monoclinic hafnium silicate (P2), +1.5% [001]/[010] shear strain / DFT (PBEsol) (remark: doubtful) / hole effective mass (harmonic mean over directions) 2.215 m0
tetragonal MgSnZn2O4 (P-42m), -1.6% [001] uniaxial strain / PBE+D3 (remark: doubtful) / hole effective mass (harmonic mean over directions) 1.692 m0
trigonal In3AlGa2N6 (P31m), +1.5% [0001] uniaxial strain / DFT (PBE) / hole effective mass (harmonic mean over directions) 0.257 m0
ScGeBiSe4, sheet / r2SCAN meta-GGA / hole effective mass (harmonic mean over directions) 0.443 m0
trigonal ordered CdS0.5Se0.5 (P3m1), biaxially strained by +0.5% in the (0001) plane / PBE+D4 / hole effective mass (harmonic mean over directions) 0.252 m0 / energy relative to the unstrained structure 0.375 meV per atom / direction-averaged in-plane stress σ_ip (positive for tension) 0.418 GPa
WMoS4, sheet, +1% biaxial strain in its plane / DFT (PBE) / hole effective mass (harmonic mean over directions) 2.258 m0 / energy relative to the unstrained structure 2.808 meV per atom / avg. in-plane σ_2D (tension > 0) 1.635 N/m
trigonal La3YO6 (P3m1), biaxially strained by +1% in the (0001) plane / AM05 (remark: doubtful) / hole effective mass (harmonic mean over directions) 2.123 m0
monoclinic SnGeSi4N8 (Pm), (001) plane strained biaxially by +2.4%, remaining dimensions unchanged / DFT (PBE) / hole effective mass (harmonic mean over directions) 1.245 m0 / direction-averaged in-plane stress σ_ip (positive for tension) 9.325 GPa
Ba2SrTi3O9 (P4mm), +1.5% biaxial strain in the (100) plane / DFT (PBE) / hole effective mass (harmonic mean over directions) 1.361 m0 / energy relative to the unstrained structure 3.015 meV per atom / direction-averaged in-plane stress σ_ip (positive for tension) 2.576 GPa
γ-gallium selenide (R3m), biaxially strained by +2% in the (0001) plane / r2SCAN+D3(BJ) / hole effective mass (harmonic mean over directions) 0.258 m0 / energy relative to the unstrained structure 7.022 meV per atom / direction-averaged in-plane stress σ_ip (positive for tension) 2.282 GPa; vs observed: GaSe (phase not stated): hole mass 0.5 m_e (density-of-states, approximate value, p-type, Hall constant)
rhombohedral SrSbFeMnO6 (R3) / DFT (PBE) (remark: doubtful: the gap is so narrow that the bands may be inverted) / hole effective mass (harmonic mean over directions) 0.876 m0
monoclinic scandium tantalate (Pc) / DFT (PBEsol) (remark: doubtful) / hole effective mass (harmonic mean over directions) 3.679 m0
trigonal Nb2SnO6 (P-3m1), under an applied pressure of 4 GPa / r2SCAN meta-GGA / hole effective mass (harmonic mean over directions) 1.461 m0
MgZnO2 (C2/m) / r2SCAN meta-GGA / hole effective mass (harmonic mean over directions) 1.093 m0
BaSrHfZrO6 (Pmmm) / r2SCAN meta-GGA (remark: doubtful) / hole effective mass (harmonic mean over directions) 1.296 m0
trigonal MgCdZnTe3 (P3m1) / WC / hole effective mass (harmonic mean over directions) 0.231 m0
Mg3Zn2O5 (R-3m) / DFT (PBEsol) (remark: doubtful) / hole effective mass (harmonic mean over directions) 1.183 m0
orthorhombic AlB3N4 (Imm2), under an applied pressure of 4 GPa / r2SCAN+D3(BJ) (remark: doubtful) / hole effective mass (harmonic mean over directions) 1.135 m0
In4GaAl3N8 (Cm), +1% biaxial strain in the (001) plane / DFT (PBE) / hole effective mass (harmonic mean over directions) 0.404 m0 / energy relative to the unstrained structure 2.098 meV per atom / direction-averaged in-plane stress σ_ip (positive for tension) 2.628 GPa
tetragonal PbSrZr2O6 (P4/mmm) / r2SCAN meta-GGA (remark: doubtful) / hole effective mass (harmonic mean over directions) 1.511 m0
hexagonal WSeTe (P-6m2), (0001) plane strained biaxially by +3%, remaining dimensions unchanged / PBE+D3(BJ) (remark: doubtful) / hole effective mass (harmonic mean over directions) 0.829 m0
trigonal CaMg2Bi2 (P-3m1) / DFT (PBE) / hole effective mass (harmonic mean over directions) 0.101 m0; vs observed: hole mass 0.46 m_e (single crystal, density-of-states mass from room-temperature Seebeck and Hall data)
tetragonal K2HF (P4/mmm), biaxially strained by +1% in the (110) plane / r2SCAN meta-GGA / hole effective mass (harmonic mean over directions) 1.315 m0 / energy relative to the unstrained structure 0.688 meV per atom / direction-averaged in-plane stress σ_ip (positive for tension) 0.535 GPa
orthorhombic Sr2BiTaO6 (Pmm2), lattice fixed to that of Ba2BiTaO6 / DFT (PBEsol) (remark: doubtful) / hole effective mass (harmonic mean over directions) 1.148 m0
tetragonal Rb2TaNbO6 (P4/mmm) / r2SCAN meta-GGA (remark: doubtful) / hole effective mass (harmonic mean over directions) 1.461 m0
trigonal Li2CuBr3 (P-3m1) / PBE+D3(BJ) (remark: doubtful) / hole effective mass (harmonic mean over directions) 1.808 m0
rhombohedral ordered Sn0.2Si0.8C (R3m) / r2SCAN meta-GGA / hole effective mass (harmonic mean over directions) 0.598 m0
Ge2As2Te5 (P-3m1), +1.2% biaxial strain in the (0001) plane / r2SCAN+rVV10 (remark: doubtful: the gap is so narrow that the bands may be inverted) / hole effective mass (harmonic mean over directions) 0.126 m0
hexagonal KCaCO3F (P-6m2), biaxially strained by +2% in the (0001) plane / revTPSS (remark: doubtful) / hole effective mass (harmonic mean over directions) 1.571 m0
orthorhombic ordered MoS1.5Se0.5 (Pmm2), biaxially strained by +3.6% in the (010) plane / GFN1-xTB (tight binding) (remark: doubtful: it relaxed to a cell whose proportions differ from the given one's by over 8%) / hole effective mass (harmonic mean over directions) 1.306 m0 / energy relative to the unstrained structure 25.07 meV per atom / direction-averaged in-plane stress σ_ip (positive for tension) 5.702 GPa
Al5InTe3Se3, sheet / DFT (PBEsol) / hole effective mass (harmonic mean over directions) 2.293 m0
orthorhombic Hf2ZrTiO8 (Pmm2), under an applied pressure of 3 GPa / r2SCAN meta-GGA / hole effective mass (harmonic mean over directions) 1.606 m0